Computed values

Sc2Mg3Ni2Cu3Sb5 in Imm2; r²SCAN; V/N 19 Å3/atom
Li3MgGe5 in No. 38; r²SCAN; mass per unit volume 4.49 g/cm^3; ΔE vs. competing phases 167 meV atom⁻¹; cohesive energy of the solid 2.96 eV atom⁻¹; density of states at the Fermi level 0.28 per eV per atom
Ba2Sr(BO3)2 in C2/c; r2SCAN0; calculated band-gap energy 7.1 eV
Na2TaNbO4 in P-6m2; HSE06; calculated band-gap energy 2.0 eV
Cs16HgZn4P8 in R-3m; HSE06; calculated fundamental gap including spin–orbit effects 1.56 eV; mass per unit volume 3.81 g/cm^3; ΔE vs. competing phases 14 meV atom⁻¹
TiP2O7 in P4bm; r2SCAN+rVV10; mass per unit volume 2.61 g/cm^3; cohesive energy of the solid 5.78 eV atom⁻¹; vs expt.: TiP2O7 (cubic, Pa-3): density = 3.106 g/cm³ (x-ray data)
Fe6CoSn in No. 166; r²SCAN; ΔHf 0.0 eV atom⁻¹
FeAuO2 in No. 166; r2SCAN+U; magnetic moment 0.0 Bohr magnetons per atom
In3SbSe2 in No. 139; the Boltzmann equation for a metal (r2SCAN, scaled by Ziman's formula, with PBEsol's spin-orbit correction); phonon-limited resistivity at 77 K from the Ziman formula (r2SCAN, including any spin-orbit correction) 6.99 uOhm cm
LuNiO3 in P21/c; r2SCAN+U; mean free path at which the normalized cumulative κph reaches 0.5 at 300 K in r²SCAN+U BTE calculations 47.5 nm; four-phonon scattering fraction for heat-carrying modes at 300 K from the Boltzmann transport equation with r2SCAN+U 7.0 %
Ag2InGaTe4 in I-4, temperature: 900, bands: hse06, carriers: holes, doping: 19; r2SCAN's bands fitted to HSE06's (with spin-orbit coupling); HSE06+SOC band gap of the bands used 0.93 eV
calcium pyrovanadate in No. 2; r²SCAN; high-frequency dielectric constant ε∞ (r2SCAN) 3.78
Nb3VN4 in No. 187; r2SCAN, with independent particles; extinction coefficient κ of the film at a wavelength of 365 nm 2.25; n (film, λ = 365 nm) 3.72
Si2As2O7 in No. 5; r²SCAN; ΔHf -2.2 eV atom⁻¹
(111) NbV3O surface in No. 123; PBEsol; specific surface energy 2.8 J/m^2
YAlC in Cmcm; rev-vdW-DF2; V/N 16 Å3/atom
RaHfO3 in Pm-3m; HSE06; ΔHf -3.4 eV atom⁻¹
PdGe2O6 in No. 60; HSE06; V/N 9 Å3/atom
GeSi3S8 in No. 81; HSE06; calculated band-gap energy 3.8 eV
GaAlSi2As2 in No. 31; TASK; calculated TASK lowest direct band gap minus fundamental band gap 0.00 eV
rock-salt barium selenide; r2SCAN+rVV10; V/N 36 Å3/atom; vs expt.: volume = 35.94 Å³/atom (diffraction)
Ta2O3Cl3 in No. 38; HSE06; ΔHf -2.2 eV atom⁻¹
NbMo4N3 in No. 12; LDA; mass per unit volume 9.49 g/cm^3; ΔE vs. competing phases 82 meV atom⁻¹; density of states at the Fermi level 0.58 per eV per atom
rhombohedral perovskite potassium niobium oxide; r2SCAN+rVV10; pressure derivative of the average refractive index (dn/dP) 11.18 10⁻³ per GPa; maximum M2 (longitudinal acoustic mode) 33.98 10⁻¹⁵ s³/kg; max. Brillouin FOM (n⁷p²/ρv) 1879 10⁻⁹ m² s/kg